Formula & Space group & System & observed & Functional & Computed band gap [eV] \\
\hline
CdZnSe2 & P3m1 & - & CdZnSe2 (alloy, F-43m): band gap = 2.1 eV (experimental value quoted from Adachi's 2009 compilation) & DFT-r2SCAN & 1.1 \\
ordered TiS1.5Se0.5 & - & 2D sheet & - & DFT-r2SCAN & 0.7 \\
trigonal ordered GaP0.25As0.75 & P3m1, No. 156 & pressure: 4.5 GPa & GaP0.25As0.75 (alloy, F-43m): band gap = 1.72 eV (film, photoluminescence) & GW (G0W0@PBE) & 1.4 \\
tetragonal O2Zr & - & - & band gap = 5.8 eV (tetragonal) & HSE06@PBE & 6.1 \\
LiPF6 & R-3 & +2% biaxial strain in the (0001) plane & - & HSE06@PBE & 10.0 \\
rhombohedral ordered PbSe0.25Te0.75 & R-3m, No. 166 & -1.5% strain applied along the [11-20] axis & - & DFT-HSE06 & 1.0 \\
rhombohedral BeHg4SeTe4 & R3m, No. 160 & - & - & PBEsol0 & 0.6 \\
Sr2TeCl2 & Ibam & - & - & HSE06@PBE & 3.4 \\
orthorhombic CoGeNiSi & Pmn2_1, No. 31 & +2.4% strain applied along the [010] axis & - & MS2 & 0.0 \\
ferroelectric LiNbO3 & R3c, No. 161 & starting from the R3c structure & band gap = 3.88 eV (UV absorption edge) & HSE06@PBE & 5.5 \\
hexagonal AlAs3Ga2 & P6_3mc, No. 186 & - & - & DFT-PBEsol & 0.7 \\
tetragonal Bi2O2Se & I4/mmm, No. 139 & +4.5% strain applied along the [001] axis & - & HSE06@PBE & 1.2 \\